When Al0.5Ga1.5O3 (alloy, monoclinic beta, C2/m) is measured, the band gap is 5.15 eV (film, XPS energy loss onset). Within HSE06@PBE, a neutral Al-on-Ga antisite (site 1 of 3) in Ga3AlO6 in Cm (30-atom cell) is found to have a calculated widest gap near the Fermi level of 4.238 eV and a calculated gap between filled and empty levels of 4.238 eV. Within PBE0, Ca2Pt3O8 in R-3m, #166 is found to have a calculated widest gap near the Fermi level of 3.725 eV and a calculated gap between filled and empty levels of 3.725 eV. When Cu2InGaTe4 (alloy, I-42d) is measured, the band gap is 1.27 eV (film, optical absorption). A neutral indium monovacancy (VIn) in Cu2InGaTe4 in I-4, #82 (32-atom simulation cell) was studied in PBE+D3(BJ), where its calculated widest gap near the Fermi level equals 0.317 eV and its calculated gap between filled and empty levels equals 0.000 eV. In the lab, BP (phase not stated) shows a band gap of 2.1 eV (indirect, approximate). BP (boron phosphide) in P3m1, #156 was studied in vdW-DF2, where its calculated widest gap near the Fermi level equals 0.763 eV and its calculated gap between filled and empty levels equals 0.763 eV. Ga4Al4P3As5 in Pm was studied in PBE0+D3(BJ)-ATM, where its calculated widest gap near the Fermi level equals 2.555 eV and its calculated gap between filled and empty levels equals 2.555 eV. As measured, C (Fd-3m) has a band gap of 5.5 eV (diamond, 300 K). Within HSE06@PBE, C (carbon) in Fd-3m, #227 is found to have a calculated widest gap near the Fermi level of 5.305 eV and a calculated gap between filled and empty levels of 5.305 eV. A neutral zinc monovacancy (VZn) (site 2 of 3) in MgZn5O6 in R3, #146 (24-atom simulation cell) was studied in PBE (remark: doubtful: the moment doesn't fit the electron count, so bands are partly filled on this k-mesh), where its calculated widest gap near the Fermi level equals 1.374 eV and its calculated gap between filled and empty levels equals 0.000 eV. Within LDA, indium at the cadmium position (InCd) in alpha-cadmium sulfate (sublattice concentration 1/4) is found to have a calculated widest gap near the Fermi level of 1.682 eV and a calculated gap between filled and empty levels of 0.000 eV.